Ba2In2O5 (P2_1/c, no. 14), in the Ba2Bi2O5 lattice
functional: DSH
calculated lowest direct band-gap energy E_dir: 3.637 eV
experiment: Ba2In2O5 (Ima2): optical gap = 2.94 eV (at an unstated temperature, by diffuse reflectance spectroscopy, on a polycrystal)

KCdSbBrCl5 (P1, no. 1)
functional: PBEsol+D3(BJ)
calculated lowest direct band-gap energy E_dir: 3.292 eV

CaBiSe3 (C2/m, no. 12)
functional: HSE06
calculated lowest direct band-gap energy E_dir: 1.781 eV

AgGa3As2Se2 (P-4m2, no. 115)
functional: PBEsol0
calculated lowest direct band-gap energy E_dir: 1.607 eV

Ag2ZrCl6 (R-3, no. 148)
functional: HSE06+D3(BJ)
calculated lowest direct band-gap energy E_dir: 4.238 eV
m_h* (harmonic average over directions): 4.291 m0
Voigt–Reuss–Hill shear modulus: 6.72 GPa
Young's modulus E in the Hill approximation: 18.35 GPa
single-crystal elastic constant C11: 32.72 GPa
single-crystal elastic constant C12: 22.92 GPa

tetragonal Cu2CdGeSe4, (001) biaxial strain, ε = -3.6%
functional: PBE0+SOC
calculated lowest direct band-gap energy E_dir: 1.530 eV
strain-induced change in total energy: 14.83 meV atom⁻¹
average in-plane stress (tensile positive): -2.907 GPa
experiment: Cu2CdGeSe4 (I-42m): optical gap = 1.2 eV (taken as a direct gap, at 300 K, from a Tauc plot of absorption, on a single crystal)

LaInSe2 (Amm2), on the lattice of LaInTe2
functional: HSE06
calculated lowest direct band-gap energy E_dir: 0.556 eV

Pb6CdSTe6 (R3m, no. 160), (0001) biaxial strain, ε = -0.75%
functional: HSE06
calculated lowest direct band-gap energy E_dir: 1.052 eV
strain-induced change in total energy: 0.761 meV atom⁻¹
average in-plane stress (tensile positive): -0.512 GPa

Ga3VO7 (R3m), +2% biaxial strain in the (11-20) plane, other dimensions held
functional: sX-LDA
calculated lowest direct band-gap energy E_dir: 4.928 eV

Ca3BeN2O (P4/mmm)
functional: LDA
calculated lowest direct band-gap energy E_dir: 1.320 eV

Ga4P2BiSb (P-4m2)
functional: HISS
calculated lowest direct band-gap energy E_dir: 0.726 eV
m_h* (harmonic average over directions): 0.121 m0

AuCdAlS3 (Cm, no. 8)
functional: HSE06
calculated lowest direct band-gap energy E_dir: 1.468 eV

ordered In0.5Ga0.25Al0.25P (Pm, no. 6), -3% strain along the [010] axis, no transverse cell relaxation
functional: DD-PBE0
calculated lowest direct band-gap energy E_dir: 1.671 eV

AgSbO2 (C2/c, no. 15), in the NaSbO2 lattice
functional: PBEsol
calculated lowest direct band-gap energy E_dir: 0.879 eV

MgLuNO (Pmma, no. 51)
functional: HSE06
calculated lowest direct band-gap energy E_dir: 2.462 eV
m_h* (harmonic average over directions): 0.481 m0
Voigt–Reuss–Hill shear modulus: 58.93 GPa
Young's modulus E in the Hill approximation: 154.5 GPa
Voigt-Reuss-Hill Poisson ratio ν_VRH: 0.311
longitudinal wave velocity of the polycrystalline aggregate: 5.551 km/s

BeCdSe2 (P-4m2), on the lattice of BeZnSe2
functional: r²SCAN
calculated lowest direct band-gap energy E_dir: 2.555 eV